tetragonal BaO₃Ti, -3% [001] uniaxial strain
functional: rigid-ion Morse (force field)
remark: doubtful
E_strain: 5.203 meV/atom
stress along the uniaxial loading direction (positive for tension): -4.456 GPa

monoclinic NbO₅V (Cc), [001] axis strained by +4.5%, remaining dimensions unchanged
functional: GGA-PBE
mean nearest-neighbor separation: 1.781 angstrom
shortest Nb–neighbor distance in the first coordination shell: 1.818 angstrom
maximum distance from Nb to its first-shell neighbors: 2.307 angstrom

monoclinic IrMn₂Pd (C2/m), +1% isotropic strain within the (001) plane
functional: MACE-MPA-0 (machine-learned potential)
volume: 14.7 Å³/atom

cubic ClCs (Pm-3m), (110)-plane biaxial strain: -4.5%, cell clamped out of plane
functional: LDA
εs: 6.3
lab value: unstrained ClCs (Pm-3m): static permittivity 7.2

GdFe4Ge2 (Pnnm)
functional: PBE+U
lattice constant a: 6.662 angstrom
cell length b: 7.729 angstrom
unit-cell edge length c: 4.092 angstrom

demicheleite-(Cl) (BiClS) (Pnma), +1% isotropic strain within the (001) plane
functional: PBE+D3(BJ)
electron effective mass: 0.54 m₀

RuPtCu2Al8 (C222), -0.75% biaxial strain in the (001) plane
functional: r²SCAN
N(E) within ~0.4 eV of EF: 0.391 states/eV per atom
E_strain: 1.078 meV/atom
average in-plane normal stress (+ tensile, − compressive): -1.583 GPa

orthorhombic Au₂P₂Si (Cmcm), at 1.5 GPa
functional: r²SCAN
volume: 19.4 Å³/atom

rhombohedral BiFeO3 (R3c)
functional: optB86b-vdW
remark: doubtful: it includes the strain energy of another functional's geometry
E_f: -1.42 eV per atom

Ni2RuGe (Fm-3m)
functional: PET-OMat-S (machine-learned potential)
lowest optical phonon frequency at Γ (imaginary shown as negative): 140.0 cm⁻¹

cubic GaS (Fm-3m)
functional: LDA
volume: 16.9 Å³/atom
lab value: GaS (P63/mmc): volume 21.57 Å³/atom (diffraction)

cubic C₇Si (P-43m), +2.4% isotropic strain within the (001) plane
functional: r²SCAN
volume: 7.1 Å³/atom